First-principles data

| Formula | Space group | System | Method | Remark | Result | measured |
|---|---|---|---|---|---|---|
| CdNbI$_{4}$ | C2/m, no. 12 | - | r2SCAN+D3(BJ) | without LO-TO splitting | highest optical phonon frequency at Γ 207 1/cm | - |
| ordered Ge$_{0.5}$Si$_{2.5}$C | Pmm2, no. 25 | +2.4% uniaxial strain along [100] | mBEEF | doubtful: the gap is so narrow that the bands may be crossed or inverted | theoretical E$_{g}$ (direct) 0.123 eV | - |
| InPd$_{5}$ | R32, no. 155 | - | GGA-PBEsol | - | average volume per atom 15 A^3/atom | - |
| PtZrS$_{3}$Te | P3m1, no. 156 | - | DFT-LDA | - | average volume per atom 21 A^3/atom | - |
| ordered Sr$_{0.5}$Ca$_{0.5}$Br$_{2}$ | Cmmm, no. 65 | on the lattice of SrCaCl4 | r2SCAN meta-GGA | without LO-TO splitting | highest optical phonon frequency at Γ 275 1/cm | - |
| ordered RbNaSe$_{0.5}$Te$_{0.5}$ | P4mm, no. 99 | - | DFT-LDA | doubtful | hole conductivity effective mass (directional harmonic mean) 1.044 m_0 | - |
| D03 Fe$_{3}$Ge | - | +3% biaxial strain in the (110) plane | r2SCAN+rVV10 | - | net spin moment 1.9 μ_B/atom | unstrained Fe3Ge (Fm-3m): saturation moment per atom = 1.323 μB (saturation magnetisation) |
| Ga$_{3}$V | I4/mmm, no. 139 | - | SevenNet-0 (machine-learned potential) | without LO-TO splitting | highest optical phonon frequency at Γ 199 1/cm | - |
| ordered PbSi$_{0.5}$Ge$_{0.5}$C | P3m1, no. 156 | - | DFT-LDA | - | density of states within about 0.4 eV of the Fermi energy 0.251 states/eV per atom; ω$_{max}$(Γ) of the simulation cell 680.6 1/cm | - |
| Cu3Ti-type SnCu$_{3}$ | - | +1.6% biaxial strain in the (001) plane | r2SCAN meta-GGA | - | lowest ω$_{opt}$(Γ) (< 0 if imaginary) 92.04 1/cm | - |
| Ta$_{4}$N$_{3}$ | I4/mmm, no. 139 | +0.8% uniaxial strain along [001] | HSE06 hybrid DFT | - | density of states within about 0.2 eV of the Fermi energy 0.230 states/eV per atom; strain energy 1.390 meV/atom; uniaxial stress (tension positive) 4.743 GPa | - |
| La3O4Br | P4/mmm | - | GGA-PBEsol | - | theoretical band gap 2.8 eV | - |